Calculated properties

C3NSc4 (Pm-3m)
functional: DFT (LDA)
bulk elastic modulus: 186 GPa

MgSiN2 (P3m1)
functional: PBE+D3(BJ)
bulk elastic modulus: 155 GPa
lab value: MgSiN2 (Pna21): bulk modulus = 184 GPa (powder)

Al2GaP3 (P3m1)
functional: DFT (LDA)
bulk elastic modulus: 89 GPa

CoCu (I41/amd)
functional: MACE-MPA-0 (machine-learned potential)
bulk elastic modulus: 160 GPa

Be2HgSTe2 (P3m1)
functional: DFT-PBE
bulk elastic modulus: 50 GPa

ordered Ga0.5Al0.5P0.5Sb0.5 (P3m1)
functional: SevenNet-0 (machine-learned potential)
bulk elastic modulus: 61 GPa

C5Hf2Ta3 (I4/mmm)
functional: PET-MAD-S 1.6 (machine-learned potential)
bulk elastic modulus: 242 GPa

SnSi2Ge3 (Cm), Cm order
functional: GFN1-xTB (tight binding)
bulk elastic modulus: 72 GPa